DFT results

Pt2 Re2 S7 Se1 (P3m1)
functional: r²SCAN
density of states within about 0.4 eV of the Fermi level: 0.665 states/eV per atom
spin polarisation near the Fermi level: 11.44 %
largest spin moment on one atom: 0.546 μB

mu-Nb6Fe7, +1% biaxial strain parallel to (0001)
functional: SevenNet-l3i5 (machine-learned potential)
energy relative to the unstrained cell: 2.318 meV/atom
mean in-plane stress, positive in tension: 2.562 GPa

Co2 Si1 W1 (Fm-3m)
functional: PBEsol
formation energy: -0.09 eV per atom

fluorite CdF2 (Fm-3m)
functional: PBEsol+SOC
theoretical smallest direct gap: 3.259 eV
experimental value: smallest direct gap = 8.7 eV

PdNi3Ge2Si2 (Pm), at 2.5 GPa
functional: PBEsol
density of states within about 0.2 eV of the Fermi level: 0.277 states/eV per atom

Cd3 S5 Se3 Zn5 (Cm)
functional: Stillinger-Weber (force field)
shear modulus (Hill average): 34.38 GPa
Young's modulus (Hill average): 89.06 GPa

CdZnS2 (R3m)
functional: Stillinger-Weber (force field)
volume: 22.2 Å³ per atom

Ag1 Ga1 O4 Sr2 (P4/mmm)
functional: PBE
electron effective mass: 0.28 electron masses

Co2 Hf1 (Fd-3m), at a pressure of 3 GPa
functional: PBE
density of states within about 0.2 eV of the Fermi level: 1.402 states/eV per atom

ordered In0.75Ga0.25Se (Pm), -3.6% strain applied along the [100] axis
functional: PET-OMat-S+D3(BJ) (machine-learned potential)
volume: 27.6 Å³ per atom

Cr1 Ga1 Mg2 O5 (P6_3/mmc)
functional: PBE+U
formation energy: -2.61 eV per atom

Fe1 Na1 Se2 (C222_1)
functional: LDA
remark: doubtful: it includes the strain energy of another functional's geometry
formation energy: -0.46 eV per atom